tetragonal Y$_{2}$Pd(211) surface (I4/mcm)
functional: r2SCAN meta-GGA
surface energy: 1.03 J/m²

LuY2AlO6 (P21/c)
functional: r2SCAN+U, at the ground state's structure
estimated depth of Ce³⁺'s 5d level below the conduction band: 0.68 eV

tetragonal Cs$_{2}$SnWN$_{4}$(112) surface (I$\bar{4}$)
functional: r2SCAN+rVV10
surface energy: 1.04 J/m²

monoclinic rhenium(III) iodide (P2$_{1}$/m)
functional: HSE06 hybrid DFT
calculated least direct gap: 1.36 eV
calculated band gap with spin-orbit coupling: 1.27 eV

tetragonal Sc$_{5}$As$_{2}$Se (P4/nmm)
functional: r2SCAN meta-GGA
volume: 20.0 Å³ per atom

jervisite (NaScSi$_{2}$O$_{6}$)
functional: r2SCAN meta-GGA
bulk modulus: 112 GPa

orthorhombic LaCoSn$_{2}$(100) surface (Cmcm)
functional: r2SCAN meta-GGA
work function: 3.78 eV

Na3C2As (R-3m)
functional: GGA-PBEsol
shear modulus: 22 GPa
Young's modulus: 56 GPa

Ta3Au4N2 (P63/mmc)
functional: r2SCAN meta-GGA
magnetic moment: 0.00 μB per atom

V3Si2O8 (Cmce)
functional: HSE06 hybrid DFT
largest atomic moment: 2.04 μB
magnetisation: 0.00 T
lead of parallel spins over the best other order: -107 meV per magnetic atom

monoclinic Mg$_{3}$B$_{2}$N$_{4}$ (P2/c)
functional: HSE06 hybrid DFT
formation energy: -0.93 eV per atom

tetragonal neodymium orthotantalate (I$\bar{4}$)
functional: HSE06 hybrid DFT
remark: 4f levels left out
calculated least direct gap: 5.94 eV

hexagonal aluminium arsenide (P6$_{3}$mc)
functional: HSE06 hybrid DFT
calculated least direct gap: 2.73 eV
calculated band gap with spin-orbit coupling: 2.19 eV
experiment: AlAs (F-43m): band gap 2.16 eV; AlAs (zincblende, F-43m): smallest direct gap 3.03 eV (300 K, excitonic gap, photoluminescence)

monoclinic CuTiSe$_{2}$ (P2$_{1}$/m)
functional: r2SCAN meta-GGA
formation energy: -0.85 eV per atom

monoclinic AgVF$_{6}$ (C2/m)
functional: HSE06 hybrid DFT
calculated least direct gap: 2.17 eV
calculated band gap with spin-orbit coupling: 2.10 eV

cubic nickel orthotitanate (Fd$\bar{3}$m)
functional: r2SCAN+U
bulk modulus: 196 GPa

hexagonal BaCu$_{2}$Au$_{3}$ (P6/mmm)
functional: r2SCAN meta-GGA
shear modulus: 20 GPa
Young's modulus: 57 GPa

LiZr2TaN4 (P4/mmm)
functional: r2SCAN meta-GGA
shear modulus: 188 GPa
Young's modulus: 457 GPa

TaNb2O4(PO4)2F (P21/c)
functional: r2SCAN+rVV10
formation energy: -2.83 eV per atom

GeSi7C8 (R3m)
functional: r2SCAN meta-GGA
density: 3.56 g/cm³
cohesive energy: 6.23 eV/atom

monoclinic Tl$_{2}$SiO$_{5}$ (C2/c)
functional: DD-RSH-CAM with spin-orbit coupling
calculated band gap: 2.52 eV

monoclinic Mg$_{8}$Cd$_{15}$Zn$_{8}$PtO$_{32}$ (C2/m)
functional: r2SCANh
formation energy: -1.67 eV per atom

BiAl(BO₃)₂ (R3̄c)
functional: HSE06 hybrid DFT
calculated band gap: 5.53 eV

tetragonal Fe$_{3}$Co$_{2}$B$_{3}$(114) surface (I$\bar{4}$2m)
functional: r2SCAN meta-GGA
surface energy: 2.48 J/m²